Q: What does rev-vdW-DF2 give for TeAsI [P3m1]?
A: The elastic constant C33 is 28.60 GPa, the elastic constant C44 is 11.80 GPa, the Poisson's ratio (Hill average) is 0.242 and the hole mass (harmonic mean over directions) is 0.434 m_e.

Task: estimate the sX-LDA result for CuBSSe [Cc] (+1.6% biaxial strain in the (100) plane, other dimensions held).
Answer: onset of strong absorption (10 per μm) 3.557 eV, reflectance at 589 nm 24.15 %, refractive index at 589 nm 2.932, extinction coefficient at 589 nm 0.000, refractive index at 193 nm 2.318 and extinction coefficient at 193 nm 1.153

Task: estimate the HSE06 result for NbNaO3 [P4mm] (under +1.8% shear between [001] and [110]).
Answer: calculated band gap 3.31 eV
In the lab, unstrained NbNaO3 (Pbcm) shows a band gap of 3.4 eV (approximate typical value).

Task: estimate the HSE06+D3 result for C6H4N2O4 [P2_1/c].
Answer: mean electron mass 2.67 electron masses

Task: estimate the PBEsol result for BaSrCa2Sb2O [I4mm].
Answer: mean electron mass 0.14 electron masses

Q: What does MEAM (force field) give for Al4Ni3Co [Pmmm] (biaxially strained by +2% in the (100) plane)?
A: The volume is 12.1 Å³ per atom.

Task: estimate the LDA result for hcp Mg [P6_3/mmc] (biaxially strained by +2% in the (0001) plane).
Answer: calculated band gap 0.00 eV
As measured, unstrained Mg (P63/mmc) has a band gap of 0 eV (a metal, no gap).

Q: What does r2SCAN give for ordered Sr0.25Ca0.75Cu [P3m1] (+2% strain along the [1-100] axis, no transverse cell relaxation)?
A: The mean distance to the nearest neighbour is 2.752 Å, the shortest distance from Sr to its first shell of neighbours is 3.184 Å and the longest distance from Sr to its first shell of neighbours is 3.222 Å.

Q: What does r2SCAN+D3(BJ) give for C7H5F2NO [P21] (at 2 GPa)?
A: The longest distance from F to its first shell of neighbours is 1.344 Å and the change in volume is -10.22 %.

Task: estimate the PET-MAD-S 1.6 (machine-learned potential) result for SrCaIrRh3 [R3m].
Answer: shear modulus (Hill average) 45.42 GPa, Young's modulus (Hill average) 121.8 GPa, elastic constant C11 192.9 GPa, elastic constant C12 85.60 GPa, elastic constant C13 96.63 GPa and elastic constant C33 211.1 GPa

Q: What does LDA give for HgZn4S2Te3 [Cm] (-2.25% biaxial strain in the (001) plane, other dimensions held)?
A: The calculated smallest direct gap is 0.488 eV.

Task: estimate the r2SCAN result for VNbTi2Si4 [Pmmm] (-4.5% biaxial strain parallel to (010), zero out-of-plane strain).
Answer: density of states within about 0.2 eV of the Fermi level 0.422 states/eV per atom, energy relative to the unstrained cell 92.76 meV/atom and mean in-plane stress, positive in tension -25.61 GPa

Q: What does r2SCAN give for Nb5B6 [Cmmm] (biaxially strained by +0.5% in the (001) plane)?
A: The volume is 10.9 Å³ per atom.

Task: estimate the HSE06 result for cubic CaSiO3 perovskite [Pm-3m] (-4.5% strain along the [001] axis, no transverse cell relaxation).
Answer: calculated band gap 6.56 eV

Q: What does PBEsol give for PdCoGeSi3 [R3m]?
A: The energy of formation is -0.39 eV per atom.

Q: What does HSE06 give for Cr2V5Hf [I4/mmm]?
A: The calculated band gap is 0.00 eV.

Q: What does PET-MAD-S 1.6 (machine-learned potential) give for ZnNaCs2F6 [Fm-3m]?
A: The energy of formation is -2.66 eV per atom.

Q: What does PET-OMat-S (machine-learned potential) give for AgPt4Eu [F-43m] (remark: not the ground state)?
A: The energy of formation is -0.57 eV per atom.

Task: estimate the MACE-MPA-0 (machine-learned potential) result for GaCo3Fe2 [P-3m1].
Answer: volume 11.8 Å³ per atom

Task: estimate the MACE-MPA-0 (machine-learned potential) result for In2Pu [Fd-3m].
Answer: energy of formation -0.23 eV per atom

Q: What does N12 give for AuLuBaS2Te [Cmcm]?
A: The calculated band gap is 0.76 eV.

Task: estimate the r2SCAN result for Hg3Be3SeTe5 [P3m1] (+2% strain along the [0001] axis, no transverse cell relaxation).
Answer: energy relative to the unstrained cell 3.657 meV/atom and uniaxial stress, positive in tension 2.130 GPa

Q: What does PBEsol give for Ni2PtAl5 [Imm2]?
A: The calculated band gap is 0.00 eV.

Q: What does rVV10 give for Sr3In2O4Te2 [R-3m]?
A: The volume is 20.9 Å³ per atom.